Calculated properties

Crystal  Symmetry  System  lab value  Theory  Remark  Work function [eV]
BiGeSbTe4  -  neutral antimony monovacancy in a sheet, 28 atoms per supercell  -  SCAN  doubtful  5.19
L1₂-ordered AgPt3  -  (111) face, 9.1 Å thick layer  -  PBE  -  5.34
GaSb  -  thin (100)-oriented layer, thickness ≈ 11 Å  -  LDA  -  4.59
InAl2P3  P3m1  sheet, 2 layers  -  rVV10  doubtful  5.75
MgNa2Pb  P63/mmc, No. 194  (10-10) face, 13.4 Å thick layer  -  LDA  -  3.00
Co  -  thin (0001)-oriented layer, about 12 Å thick, with ruthenium in place of the outermost cobalt  -  PW91  -  5.27
CuPtSn2  P-3m1, No. 164  (10-10) face, 3.5 Å thick layer  -  RPBE  -  4.08
ZrTiNbN3  Imm2  (010) surface, 8.8 Å film  -  r2SCAN  -  2.59
PtRu2  Immm, No. 71  (001) face, 4.1 Å thick layer  -  PBEsol  -  4.34
Ti4C3N  R-3m  (11-20) surface, 4.5 Å film  -  BLYP  -  3.33
CCr2NNb2  P21/m, No. 11  (010) face, 7.6 Å thick layer  -  r2SCAN  doubtful  3.94
3R-NbS2  -  atomically thin sheet, number of layers: 1  -  r2SCAN+rVV10  -  6.23
δ′-NTi2  -  (110) face, 5.8 Å thick layer  -  PBEsol  -  3.33
MoTi  Cmmm, No. 65  (010) face, 9.2 Å thick layer  -  PBEsol  -  4.72
Fe2PCl  P4mm  sheet, 3 layers  -  rev-vdW-DF2  doubtful  3.77
Ge4H  -  atomically thin sheet, Br substitution at the outermost H sites  -  optB88-vdW  -  5.35
NbSi2  -  thin (0001)-oriented layer, about 9 Å thick, with titanium in place of the outermost niobium  -  PBE  -  3.95
NiAs-type CuSn  -  (10-10) face, 14.3 Å thick layer  -  PBEsol  -  4.36
1T'-MoTe2  -  atomically thin sheet, 2-layer stack  MoTe2 (1T' (monoclinic), P21/m): work function 4.5 eV (film, UPS)  PBE+D3(BJ)  -  4.43
Cr  Im-3m, No. 229  (111) face, 11.4 Å thick layer  Cr (bcc, Im-3m): work function 4.58 eV (photoelectric)  PBEsol  -  4.21
TaNbAl6  C2/m  (010) surface, 9.6 Å film  -  vdW-DF  -  4.10
W  -  thin (001)-oriented layer, thickness ≈ 14 Å  -  PBEsol  -  4.23
B3Fe4  C2/c, No. 15  (001) face, 11.2 Å thick layer  -  r2SCAN  doubtful  4.50
AgGeSc  -  thin (10-10)-oriented layer, ca. 8 Å thick, in the ordered crystal's own setting, outermost Ag sites occupied by Au  -  PBEsol  -  4.08
Si  -  thin (001)-oriented layer, about 10 Å thick, with indium in place of the outermost silicon  -  optB88-vdW  -  4.18
PdPtSi2  Pmc21, No. 26  (010) face, 18.0 Å thick layer  -  r2SCAN  -  4.78
Se3Zr  P21/m, No. 11  atomically thin sheet, 2-layer stack  -  PBE+D3(BJ)  -  5.15
C2HfZr  P4/mmm, No. 123  (110) face, 7.0 Å thick layer  -  PBEsol  -  3.89
Ge6SiC  P3m1  (11-20) surface, 9.6 Å film  -  PBE  -  4.41
CoO2Pt  R-3m, No. 166  (11-20) face, 5.6 Å thick layer  -  PBE  -  4.78
MoNbW  -  thin (010)-oriented layer, approximately 9 Å thick, indexed in the unit cell of the ordered structure  -  revPBE  -  4.12
CdI2-type FeBr2  P-3m1  sheet, 2 layers  -  rev-vdW-DF2  -  5.42